Calculated properties

| Compound | Symmetry | Case | Method | Result | measured |
|---|---|---|---|---|---|
| LuScNb₂Si₂ | Ima2 | - | HSE03 | calculated electronic band gap 0.00 eV | - |
| Sn₂SeO₅ | P4̄2₁c | - | hybrid DFT (HSE06) | mass per unit volume 4.368 g/cm³; ⟨dNN⟩ 1.827 angstrom; cell length a 11.42 angstrom; c 9.246 angstrom; mean bond length between the Se site and its 4 nearest neighbours 1.642 angstrom | - |
| BaSrCo2O6 | P-6m2 | - | DFT (r2SCAN) | mass per unit volume 5.854 g/cm³; ⟨dNN⟩ 2.049 angstrom; cell length a 5.539 angstrom; c 4.685 angstrom; minimum distance from Co to any other atom 1.866 angstrom | - |
| TaPd₁₂ | Im3̄ | - | DFT (PBEsol) | mass per unit volume 12.21 g/cm³; ⟨dNN⟩ 2.648 angstrom; cell length a 7.348 angstrom; mean bond length between the Ta site and its 12 nearest neighbours 2.648 angstrom | - |
| NiPdSn₈ | C222 | - | PET-OMat-S (machine-learned potential) | Voigt–Reuss–Hill shear modulus 19.24 GPa; E_Hill 50.98 GPa; Poisson's ratio from the Hill-averaged bulk and shear moduli 0.325; polycrystalline longitudinal sound velocity 3.118 km/s; polycrystalline shear wave velocity 1.588 km/s; Debye temperature derived from elastic moduli 183.0 K | - |
| Y₃NiLiCuAl₃ | P6̄2c | +2.4% (0001) biaxial strain | AM05 | density of states within about 0.4 eV of the Fermi energy 0.813 states/eV per atom | - |
| CaAu₂GeS₂Se₂ | C2 | - | rev-vdW-DF2 | calculated electronic band gap 0.94 eV | - |
| zinc telluride (ZnTe) | P4₂/mnm | - | DFT (r2SCAN) | mean atomic volume 30.0 A^3/atom | ZnTe (F-43m): volume = 28.22 Å³/atom (diffraction) |